First-principles data

tetragonal CuGaSeTe (space group I4mm) by DFT-LDA -> density of states within about 0.2 eV of the Fermi level 0.423 states/eV per atom, mean Fermi velocity 7.047 10⁵ m/s
tetragonal VRh2Sn (space group I4/mmm), -0.5% biaxial strain parallel to (001) by SCAN -> density of states within about 0.2 eV of the Fermi level 0.700 states/eV per atom, mean Fermi velocity 3.053 10⁵ m/s, spin polarisation near the Fermi level 58.05 %, largest spin moment on one atom 1.566 μB, energy relative to the unstrained cell 0.835 meV/atom, mean in-plane stress, positive in tension -1.461 GPa
SnSiGe2O8 (space group P2/m), +1.12% shear strain between [001] and [010] by r2SCAN+D3(BJ) (remark: doubtful: the differences between the cells may be largely numerical noise or rounding) -> hole mass (harmonic mean over directions) 1.480 m_e
monoclinic Ga3AlO6 (space group Cm), at 12 gigapascals by PBE0@PBE -> calculated band gap 5.8 eV; vs lab value: Al0.5Ga1.5O3 (alloy, monoclinic beta, C2/m): band gap = 5.15 eV (film, XPS energy loss onset)
Al2PAs (space group P3m1) by GGA-PBE -> elastic Debye temperature 446.7 K
trigonal PbSi3 (space group P3m1) by GGA-PBE -> density 4.842 g/cm³, mean distance to the nearest neighbour 2.453 Å, lattice constant a 4.099 Å, lattice constant c 6.868 Å, mean distance from the Pb site to its 4 nearest neighbours 2.634 Å
orthorhombic HfGeO4 (hafnium germanate) (space group Cmmm), strained +1.8% in shear between [001] and [100] by BLYP -> calculated smallest direct gap 1.357 eV
orthorhombic TiNbSi2 (space group Cmmm), -2.4% biaxial strain parallel to (001) by GGA-PBEsol -> longest distance from Si to its first shell of neighbours 2.950 Å, strain normal to the (001) plane 2.574 %
YWFe6Co5 (space group Imm2) by GGA-PBE -> volume 13 Å³/atom
Mg3ZnO4 (space group P-43m), -1.5% biaxial strain in the (001) plane by GGA-PBEsol -> mean electronic relative permittivity 3.440, long-wavelength refractive index (mean over directions) 1.855, birefringence (extraordinary less ordinary index) -0.003
hexagonal YOs3Pb2 (space group P6/mmm), at 3 gigapascals by GGA-PBEsol -> volume 20 Å³/atom
trigonal Pb2Hg2S3Se (space group P3m1), at 3 gigapascals by GGA-PBEsol (remark: doubtful: the gap is so narrow that the bands may be inverted) -> mean electron mass 0.13 m_e
monoclinic Cr2HfTiN4 (space group P2/m), strained +2.4% in shear between [100] and [010] by GGA-PBE -> net moment 0.5 μB/atom
trigonal Ru3Ir (space group P-3m1), -2% biaxial strain parallel to (11-20) by GGA-PBEsol -> density of states within about 0.2 eV of the Fermi level 0.775 states/eV per atom, energy relative to the unstrained cell 27.20 meV/atom, mean in-plane stress, positive in tension -16.21 GPa
1T-iridium ditelluride by GGA-PBE -> resistivity times mean free path, ρλ (in the basal plane) 11.37 10⁻¹⁶ Ω m², resistivity times mean free path, ρλ (along c) 21.54 10⁻¹⁶ Ω m²
YAlPb (space group Cmcm) by vdW-DF-C09 -> density of states within about 0.2 eV of the Fermi level 0.399 states/eV per atom
ZrSe2, sheet by PBE0@PBE -> calculated smallest direct gap 2.790 eV
hexagonal SiC (silicon carbide) (space group P63/mmc) by r²SCAN -> volume 8 Å³/atom; vs lab value: SiC (R3m): volume = 10.36 Å³/atom (diffraction)
orthorhombic PbGePBr (space group Pmn21) by HSE06@PBE -> calculated band gap 0.9 eV
orthorhombic BaSnGe2O7 (space group Imma) by SevenNet-l3i5+D3(BJ) (machine-learned potential) -> lowest optical phonon at the zone centre (negative if imaginary) -112.7 cm⁻¹
rutile tin dioxide (space group P42/mnm), +3% biaxial strain parallel to (001) by MACE-MPA-0 (machine-learned potential) -> energy relative to the unstrained cell 17.37 meV/atom, mean in-plane stress, positive in tension 7.053 GPa
cubic Mn2SiO4 (manganese orthosilicate) (space group Fd-3m), constrained to the Co2SiO4 lattice by GGA-PBEsol -> largest spin moment on one atom 4.000 μB; vs lab value: unstrained Mn2SiO4 (orthorhombic, Pnma): ordered moment = 5 μB (for Mn, 4.2 K)
tetragonal LaMn2Si2 (space group I4/mmm), -1.5% biaxial strain parallel to (001) by revPBE -> net moment 0.7 μB/atom; vs lab value: unstrained LaMn2Si2 (ThCr2Si2 type, I4/mmm): saturation moment per atom = 0.616 μB (powder, 4.2 K, at 20 kOe, Faraday method)
rhombohedral PbMgSe2 (space group R-3m) by GGA-PBEsol -> bulk modulus 59 GPa
tetragonal HfZr3O8 (space group P-4m2), +1.5% (001) biaxial strain, out-of-plane dimension fixed by GGA-PBEsol -> mean distance to the nearest neighbour 2.084 Å, shortest distance from O to its first shell of neighbours 2.077 Å, longest distance from O to its first shell of neighbours 2.087 Å
GeSiO4 (space group Cmmm), -0.8% uniaxial strain along [100] by PET-OMAD-S (machine-learned potential) -> energy relative to the unstrained cell 0.827 meV/atom, uniaxial stress, positive in tension -3.911 GPa
rhombohedral Al4Ta3C6 (space group R-3m) by PBE+rVV10L (remark: doubtful: it includes the strain energy of another functional's geometry) -> energy of formation -0.3 eV/atom
tetragonal MnCoRh6 (space group P4/mmm), constrained to the MnCoPt6 lattice by LDA (VWN) -> net moment 0.8 μB/atom
Sn2Ge2Se5S3, nanosheet, biaxial in-plane strain ε = -1.2% by PET-MAD-S 1.6 (machine-learned potential) -> energy relative to the unstrained cell 3.535 meV/atom, mean in-plane stress, positive in tension -1.239 N/m
Fe3Se4 (space group C2/m), +1.6% biaxial strain in the (010) plane by GGA-PBEsol -> net moment 0.6 μB/atom; vs lab value: unstrained Fe3Se4 (C2/m): saturation moment per atom = 0.09857 μB (experimental value quoted from Adachi 1961)
trigonal HfZr2N3 (space group P-3m1), +2% (0001) biaxial strain, out-of-plane dimension fixed by GGA-PBE -> density of states within about 0.4 eV of the Fermi level 0.343 states/eV per atom, energy relative to the unstrained cell 16.26 meV/atom, mean in-plane stress, positive in tension 10.71 GPa
cubic Co3Fe (space group Pm-3m) by GGA-PBE -> volume 11 Å³/atom